Computed values

formula & space group & case & measured & method & remark & result \\
\hline
Al$_{6}$C$_{3}$N$_{2}$ & R$\bar{3}$m & uniaxial strain ε = +1% along [1$\bar{1}$00] & - & HSE06 & - & calculated minimum direct energy gap 1.189 eV \\
intermetallic MnCo$_{2}$Sn & Fm$\bar{3}$m & uniaxial strain ε = +1% along [110] & - & r2SCAN & - & σ (uniaxial, tension positive) 2.376 GPa \\
ZrSe3 & P21/m & - & optical gap 1.25 eV (ZrSe3 type) & HSE06+D3(BJ) & - & calculated band-gap energy 1.03 eV \\
BaCu2Si & Pmmn & - & - & HSE06 & doubtful: it includes the strain energy of another functional's geometry & heat of formation -0.27 eV/atom \\
KAgC2 & P42/mmc & - & - & HSE06+BSE & - & median optical transition energy E$_{med}$ 4.756 eV \\
cupric chloride & - & 2D sheet, uniaxial strain ε$_{yy}$ = -1.2%, y in-plane and ⊥ shortest lattice vector & - & LDA & doubtful & work function 6.77 eV \\
intermetallic Ni$_{4}$AgCu & Amm2 & - & - & EAM (force field) & - & volume 12.5 Å3/atom \\
2H-YCuO2 & P63/mmc & -4.5% biaxial strain in the (0001) plane, other dimensions held & - & vdW-DF-cx & doubtful & directionally averaged hole effective mass (harmonic mean) 6.888 m_e \\
sodium silver iodide NaAgI$_{6}$ & P$\bar{1}$ & (001) in-plane biaxial strain of +1.5% & - & AM05 & doubtful: it relaxed to a cell whose proportions differ from the given one's by over 8% & volume 40.9 Å3/atom \\
intermetallic Ti$_{3}$Sn & Pm$\bar{3}$m & applied [110]–[001] shear of +1.12% & - & PBEsol & - & calculated band-gap energy 0.00 eV \\
ordered RuGe$_{0.5}$Si$_{0.5}$ & P2$_{1}$ & - & - & MACE-MPA-0 (machine-learned potential) & - & compression modulus 166 GPa \\
SrAl2O4 & P21 & -1.5% biaxial strain in the (100) plane & unstrained SrAl2O4 (P21): volume 13.71 Å³/atom (diffraction) & PBEsol & - & volume 13.4 Å3/atom \\
intermetallic NbRuFeIn & F$\bar{4}$3m & - & - & PBEsol & - & elastic stiffness coefficient c$_{44}$ 102.3 GPa; Poisson's ratio from the Hill-averaged bulk and shear moduli 0.310; longitudinal wave speed c$_{L}$ in a polycrystal 5.865 km s⁻¹; v$_{t}$ (polycrystal) 3.076 km s⁻¹; Debye temperature (elastic) 416.6 K \\
intermetallic Ti$_{8}$In & I4/mmm & - & - & MACE-MPA-0 (machine-learned potential) & - & heat of formation -0.04 eV/atom \\
intermetallic Ag$_{2}$NiSn & P4/nmm & - & - & r2SCAN & - & average DOS within approximately ±0.2 eV of the Fermi level 0.425 states/eV per atom; Hill shear modulus 27.49 GPa; VRH-averaged elastic modulus E 75.91 GPa; elastic stiffness coefficient c$_{11}$ 152.8 GPa; elastic stiffness coefficient c$_{12}$ 74.25 GPa; elastic stiffness coefficient c$_{13}$ 98.53 GPa \\
Li$_{3}$NbS$_{2}$Se$_{2}$ & Cmm2 & - & - & r2SCAN & - & volume 29.0 Å3/atom \\
monoclinic Cu2SiS3 & Cc & - & band gap 2.56 eV (powder) & HSE12 & - & calculated minimum direct energy gap 2.930 eV; directionally averaged hole effective mass (harmonic mean) 0.764 m_e \\
intermetallic Ba$_{3}$Zn$_{2}$Sn$_{4}$ & C2/m & - & - & SevenNet-l3i5 (machine-learned potential) & - & compression modulus 27 GPa \\
magnesium copper titanium oxide MgCu$_{2}$TiO$_{4}$ & I$\bar{4}$ & - & - & PBEsol & - & heat of formation -1.91 eV/atom \\
Sn$_{2}$H$_{2}$Cl$_{4}$ & P2$_{1}$/c & (001) in-plane biaxial strain of -1% & - & PBE0 & - & calculated band-gap energy 5.09 eV \\
intermetallic Ti$_{4}$CoHg$_{3}$ & P4/mmm & in the Ti$_{4}$CoZn$_{3}$ lattice & - & PET-OMat-S (machine-learned potential) & - & compression modulus 235 GPa \\
rhombohedral LaNiO$_{3}$ & - & - & - & BLYP & - & average DOS within approximately ±0.2 eV of the Fermi level 0.356 states/eV per atom \\
CdSe & P63/mmc & started as NiAs type & CdSe (P63mc): volume 28.05 Å³/atom (diffraction) & HSE06+D3(BJ) & - & volume 22.2 Å3/atom \\
intermetallic Cr$_{5}$Ir & P4/mmm & under 8 GPa pressure & - & PBEsol+DMFT & - & maximum PM-phase persistent d-shell moment 0.388 μ_B; max. d-shell μ$_{inst}$ 1.994 μ_B; quasi-particle mass in units of the bare band mass 1.286 \\